crystal & space group & system & method & remark & result & measured \\
\hline
orthorhombic intermetallic Mg5Rh6Bi(0 1 0) surface & Cmmm & 6.6 Å thick & HSE06 & - & density of states within about 0.2 eV of the Fermi level 0.397 states/eV per atom & - \\
Zn5S3Se2 & Imm2 & (100) surface, 5.8 Å film & r2SCAN & - & electron affinity 3.43 eV & - \\
triclinic K2Cu3Ge5O14 & P-1 & Pb_Ge (site 3 of 3), 1-in-5 replacement & HSEsol & - & computed gap between filled and empty levels 2.423 eV; net spin moment of the cell 2.994 μB; largest spin moment on one atom 0.721 μB & - \\
α-mercury(II) sulfide & - & Mo_Hg, 1-in-12 replacement & TASK & doubtful: the moment doesn't fit the electron count, so bands are partly filled on this k-mesh & net spin moment of the cell 2.223 μB; largest spin moment on one atom 2.228 μB & - \\
monoclinic ordered Hf0.5Zr0.5Se1.5Te0.5 & Pm & Se_Te⁰ (next to 1 Hf and 2 Zr), 24-atom supercell & r2SCAN+rVV10 & - & computed gap between filled and empty levels 0.085 eV & - \\
monoclinic ordered W0.75Mo0.25S2 & Pm & - & rev-vdW-DF2 & - & hole mass (harmonic mean over directions) 0.705 m_e & - \\
AgAl7 & R-3m & (11-20) surface, 7.2 Å film & SOGGA & - & density of states within about 0.2 eV of the Fermi level 0.390 states/eV per atom & - \\
monoclinic IrPd3Ni4Si8 (iridium palladium nickel silicide) & Cm & Pd_i⁰, 32-atom cell, chemical potentials of the pure elements & r2SCAN+rVV10 & doubtful: it includes the strain energy of another functional's geometry & defect formation energy 0.11 eV & - \\
tetragonal intermetallic ScRh2Sn & P4/mmm & - & PBEsol & - & volume 16.2 Å³/atom & - \\
hexagonal intermetallic CeNi2Al3 & P6/mmm & Sr_Ce, 1-in-6 replacement & r2SCAN+rVV10+SOC & doubtful: it includes the strain energy of another functional's geometry & substitution energy 1.44 eV & - \\
tetragonal La2PdCu3As4 (lanthanum palladium copper arsenide) & P-4m2 & Y_La, 1-in-8 replacement & r2SCAN & - & lattice constant a 4.331 Å; lattice constant c 9.893 Å; mean distance from the doped site to its 18 nearest neighbours 3.315 Å; change in volume per atom -0.739 % & - \\
monoclinic Nb2WS6 (niobium tungsten sulfide) & C2/m & sheet, thickness 1 layer & HSE06+D3(BJ) & doubtful & density of states within about 0.2 eV of the Fermi level 0.216 states/eV per atom & - \\
NaFeH3 & P63/mmc & - & MS-B86bl & - & density of states within about 0.4 eV of the Fermi level 0.394 states/eV per atom; spin polarisation near the Fermi level -50.80 %; largest spin moment on one atom 1.795 μB & - \\
trigonal intermetallic Hf3RhCu2Al3 & P31m & - & HSE06 & - & density of states within about 0.4 eV of the Fermi level 0.479 states/eV per atom & - \\
monoclinic ordered Hf0.5Zr0.5NbS4 & C2/m & Nb_S⁰ (site 4 of 4), 24-atom supercell & HSEsol & - & density of states within about 0.4 eV of the Fermi level 0.281 states/eV per atom & - \\
monoclinic ordered W0.5Mo0.5S2 & Pc & sheet, thickness 1 layer & HSE06+D3 & - & computed smallest direct gap 2.353 eV; hole mass (harmonic mean over directions) 0.434 m_e & bulk W0.5Mo0.5S2 (alloy, 2H, P63/mmc): smallest direct gap = 1.94 eV (80 K, reflectance spectroscopy) \\
monoclinic VFe5S8 (vanadium iron sulfide) & Pm & - & SCAN+rVV10 & doubtful: it includes the strain energy of another functional's geometry & energy of formation -0.49 eV/atom & - \\
trigonal MgZn5S5Se & P3m1 & P_Se, 1-in-4 replacement & r2SCAN & - & lattice constant a 3.857 Å; lattice constant c 19.06 Å; mean distance from the doped site to its 4 nearest neighbours 2.317 Å; change in volume per atom -0.607 % & - \\
tetragonal Y5InSe4 (yttrium indium selenide) & I4/m & In_Y⁰ (next to 2 In and 4 Se), 30-atom cell, chemical potentials of the pure elements & SevenNet-0 (machine-learned potential) & - & defect formation energy 1.42 eV & - \\
UNCl & P4/nmm & - & r2SCAN & - & largest spin moment on one atom 1.978 μB & - \\
hexagonal CaLaNi4Ge2 (calcium lanthanum nickel germanide) & P-6m2 & - & r2SCAN & - & density of states within about 0.4 eV of the Fermi level 0.602 states/eV per atom & - \\
monoclinic Bi2SbAs5Te6 & Pm & - & MACE-MPA-0 (machine-learned potential) & - & transverse speed of sound in a polycrystal 1.465 km/s; elastic Debye temperature 156.8 K & - \\
Sr2IrO3 (strontium iridium oxide) & - & (100) film, ~7 Å thick, indexed on the ordered crystal's axes, outermost Ir replaced by Cu & r2SCAN & - & density of states within about 0.2 eV of the Fermi level 0.251 states/eV per atom & - \\
low-temperature chromic iodide & - & - & r2SCAN+rVV10 & - & computed band gap 1.32 eV & CrI3 (R-3): optical gap = 1.51 eV (film, 2 layers, 10 K, transmission absorption spectroscopy) \\
tetragonal intermetallic SrScPd2Al & I-4m2 & v_Pd⁰, 25-atom cell, chemical potentials of the pure elements & r2SCAN & - & defect formation energy 2.30 eV & - \\
Ag3MnF7 (silver manganese fluoride) & - & (010) film, thickness: approx. 11 Å, indexing: ordered cell & HSE06 & - & computed band gap 2.29 eV & - \\
hexagonal TiTe2 (titanium(IV) telluride) & P6_3mc & - & vdW-DF3-opt1 & doubtful: it includes the strain energy of another functional's geometry & energy of formation -0.71 eV/atom & TiTe2 (P-3m1): formation enthalpy = -50.9 kcal/mol \\
Tl2Hg3Se4 & C2/c & As substituting for Se (site 1 of 2), 1 in 16 & MACE-MPA-0+D3(BJ) (machine-learned potential) & - & substitution energy 1.11 eV & - \\
monoclinic MnGa2O4 (manganese gallium oxide) & C2/m & (0 1 0) slab, 6.0 Å thick & r2SCAN+rVV10 & not the ground state & largest spin moment on one atom 4.325 μB & - \\
SrBi2ZrO6 & R3 & Sn substituting for Bi (site 2 of 2), 1 in 8 & PBEsol & - & substitution energy 0.46 eV & - \\
U3Fe2PtGa3 & P-6 & - & PBEsol & doubtful & density 13.68 g/cm³; mean distance to the nearest neighbour 2.595 Å; lattice constant a 6.560 Å; lattice constant c 4.007 Å; mean distance from Pt to its 9 nearest neighbours 2.810 Å; mean distance from Fe to its 9 nearest neighbours 2.627 Å & - \\
B4CO4 & - & (110) film, thickness: approx. 12 Å, indexing: ordered cell & HISS & - & computed smallest direct gap 7.237 eV & - \\